Computed values

Q: What does PBE give for a two-dimensional (2D) nanosheet of As2SeS2?
A: The electron effective mass m* is 1.16 mₑ.

Task: estimate the PET-OMat-S (machine-learned potential) result for TaCoAl2 in P4/mmm, No. 123.
Answer: lowest ω_opt(Γ) (< 0 if imaginary) 110.4 cm-1

Q: What does HSE06@PBE give for Ga3AlP3As in Cm, No. 8 (+2% equibiaxial strain in (001))?
A: The calculated direct gap Eg,dir is 1.838 eV.

Task: estimate the PBEsol result for Li3NbS4 in P-43m, No. 215 (+2.25% biaxial strain parallel to (001), zero out-of-plane strain).
Answer: lowest ω_opt(Γ) (< 0 if imaginary) 88.67 cm-1

Q: What does PBE give for cubic silicon nitride?
A: The structural energy difference relative to the P31c form is 139.7 meV atom⁻¹.

Q: What does GLLB-SC give for B1 sodium iodide (+2.4% equibiaxial strain in (110))?
A: The calculated bandgap is 6.53 eV.
In experiments on unstrained NaI (Fm-3m), the band gap is 5.8 eV.

Q: What does PBEsol give for NbW2 in I4/mmm?
A: The D(E) averaged from about 0.2 eV below to about 0.2 eV above EF is 0.395 states/eV per atom and the mean Fermi velocity ⟨vF⟩ is 8.020 10⁵ m/s.

Task: estimate the LDA result for ScGaMgO4 in R3m, No. 160.
Answer: volume per atom 11.0 Å³ per atom

Task: estimate the MACE-MPA-0 (machine-learned potential) result for Cu2NiAg in R3m (remark: without LO-TO splitting).
Answer: highest optical phonon frequency at Γ 240 cm-1

Task: estimate the MS2 result for alpha-germanium selenide (-1.5% strain applied along the [001] axis).
Answer: calculated bandgap 0.63 eV
Measurements on unstrained GeSe (Pnma) find a band gap of 1.0 eV (single crystal, optical absorption).

Q: What does PBEsol+D3 give for CdMg2ZnO4 in Pm?
A: The calculated bandgap is 1.43 eV.

Q: What does LAK give for CoNiGeSi in Pmm2, No. 25 (remark: doubtful: the average over energy may be far from the value at the Fermi level itself, and can even change the other way)?
A: The D(E) averaged from about 0.2 eV below to about 0.2 eV above EF is 0.510 states/eV per atom.

Q: What does LDA give for half-Heusler MgNiBi in F-43m, No. 216 (at a pressure of 3 GPa)?
A: The lowest ω_opt(Γ) (< 0 if imaginary) is 172.3 cm-1.

Q: What does PBE give for IGZO (InGaZnO4) in R3m, No. 160 (+2.4% equibiaxial strain in (0001))?
A: The length of lattice vector a is 3.437 angstrom, the cell parameter along the c axis is 25.51 angstrom, the ρ_calc is 5.993 g/cm^3, the average nearest-neighbor distance is 2.014 angstrom, the shortest center-to-vertex distance in the In coordination polyhedron is 2.235 angstrom and the maximum first-shell bond length around indium is 2.245 angstrom.
Measurements on InGaZnO4 (amorphous) find a density of 5.9 g/cm³ (film, X-ray reflectivity).

Task: estimate the PW91 result for Ta3CN2 in Pmm2, No. 25 (-1.6% strain applied along the [100] axis).
Answer: calculated bandgap 0.00 eV

Q: What does PET-OMat-S (machine-learned potential) give for SrNiSnH in P4/nmm, No. 129 (-2.4% equibiaxial strain in (100))?
A: The strain energy is 5.042 meV atom⁻¹ and the avg. in-plane stress (+ = tension) is -1.716 GPa.

Q: What does PBEsol give for hafnium silicate (HfSiO4) in P-3m1, No. 164?
A: The volume per atom is 22.7 Å³ per atom.
Experimentally, HfSiO4 (I41/amd) has a volume of 10.73 Å³/atom (diffraction).

Task: estimate the PET-OMat-S (machine-learned potential) result for TiWCo4 in F-43m, No. 216.
Answer: modulus of rigidity (Hill average) 120.0 GPa, E_VRH 303.3 GPa, elastic stiffness coefficient c11 345.4 GPa, elastic stiffness coefficient c12 147.7 GPa and elastic stiffness coefficient c44 136.7 GPa

Q: What does PBEsol give for GeZrN2 in P-6m2, No. 187?
A: The lowest ω_opt(Γ) (< 0 if imaginary) is -266.8 cm-1.

Q: What does PBE give for Sb3AlN3As in P3m1, No. 156?
A: The calculated bandgap is 0.00 eV.

Q: What does GFN1-xTB (tight binding) give for GeBi4Te7 in P-3m1 (-1.5% uniaxial strain along [0001])?
A: The strain energy is 0.652 meV atom⁻¹ and the axial stress under uniaxial loading (tensile positive) is -0.450 GPa.

Q: What does PET-OMat-S (machine-learned potential) give for Mo5Ag2 in Fmmm, No. 69 (remark: without LO-TO splitting)?
A: The highest optical phonon frequency at Γ is 244 cm-1.

Q: What does PBEsol give for RuRhAl2 in P2/m, No. 10 (P2/m atomic arrangement)?
A: The D(E) averaged from about 0.4 eV below to about 0.4 eV above EF is 0.368 states/eV per atom and the configurational energy (Pm ordering taken as zero) is 3.637 meV atom⁻¹.

Q: What does PBE give for a two-dimensional (2D) nanosheet of indium monoselenide (InSe) (under an in-plane biaxial strain of +0.5%)?
A: The calculated direct gap Eg,dir is 1.439 eV.

Q: What does PET-MAD-S 1.6 (machine-learned potential) give for Ru3Ga4 in C2/m (remark: without LO-TO splitting)?
A: The highest optical phonon frequency at Γ is 260 cm-1.

Task: estimate the AM05 result for gray selenium (Se).
Answer: calculated bandgap 0.54 eV
Experimentally, it has a band gap of 1.8 eV (0 K).

Task: estimate the optB86b-vdW result for CoGaAl in F-43m.
Answer: volume per atom 14.8 Å³ per atom

Task: estimate the LDA result for FeRhPtAl in Pmmm.
Answer: D(E) averaged from about 0.2 eV below to about 0.2 eV above EF 0.979 states/eV per atom, mean Fermi velocity ⟨vF⟩ 2.532 10⁵ m/s, spin polarisation of the electronic states near the Fermi level -72.91 % and maximum site-projected spin moment 2.976 Bohr magnetons

Task: estimate the PBEsol result for Ba2ZrSnO6 in P4/mmm, No. 123.
Answer: volume per atom 14.4 Å³ per atom

Q: What does PET-OMat-S+D3(BJ) (machine-learned potential) give for HfZrTi2Se8 in C222, No. 21 (-2.25% equibiaxial strain in (010))?
A: The strain energy is 16.32 meV atom⁻¹ and the avg. in-plane stress (+ = tension) is -5.257 GPa.

Q: What does PBE0 give for Mg4TiSiO8 in F-43m, No. 216?
A: The calculated direct gap Eg,dir is 7.256 eV.

Task: estimate the PBEsol result for cubic PZO.
Answer: Poisson's ratio νH in the Hill approximation 0.291, longitudinal wave velocity of the polycrystalline aggregate 5.872 km s⁻¹, S-wave velocity of the polycrystalline material 3.187 km s⁻¹ and Debye temperature (elastic) 437.2 K